Calculated properties

## SnCuZr (010) surface (Pnma)
r2SCAN meta-GGA results
r2SCAN molecular adsorption energy of H2: -0.39 eV

## Sr3Si2As4 (C2/c)
G0W0 from r2SCAN (with r2SCAN's spin-orbit coupling added) results
calculated direct QP gap (G₀W₀+SOC): 1.87 eV
calculated energy difference between the lowest direct and fundamental quasiparticle gaps (G₀W₀ including spin–orbit coupling): 0.00 eV

## quadruple perovskite Cr4Cu3LaO12
r2SCANh results
net magnetic moment μ: 0.00 μB/atom

## CoSbS (001) surface (Pbca), no spin
r2SCAN+rVV10 results
surface energy: 1.04 J/m²

## BaGe2O5 (001) surface (Cmce)
r2SCAN meta-GGA results
surface energy: 0.36 J/m²

## pyrolusite (MnO2)
B3LYP results
calculated E_g (direct): 2.44 eV
theoretical density: 5.16 g/cc
experimental value: band gap 0.26 eV (powder), density 5 g/cm³ (pyrolusite (beta, rutile type), approximate value)

## Ca2In2S5 (P-3m1)
r2SCAN+rVV10 results
incompressibility: 43 GPa

## Ba5As2O2 (Ima2)
HSE06 hybrid DFT results
calculated bandgap: 1.73 eV

## Mn8Ni9Al18Sb (C2/m), (110) surface
r2SCAN meta-GGA results
surface energy: 1.46 J/m²

## CoZnSi2O6 (C2/c)
r2SCAN+U results
enthalpy of formation: -2.47 eV atom⁻¹

## SrLa4Pt4 (I4/m), (110) surface
r2SCAN meta-GGA results
electron work function: 2.65 eV

## AgCsS3 (C2/c)
r2SCAN+rVV10 results
atomic volume: 27.1 Å³ per atom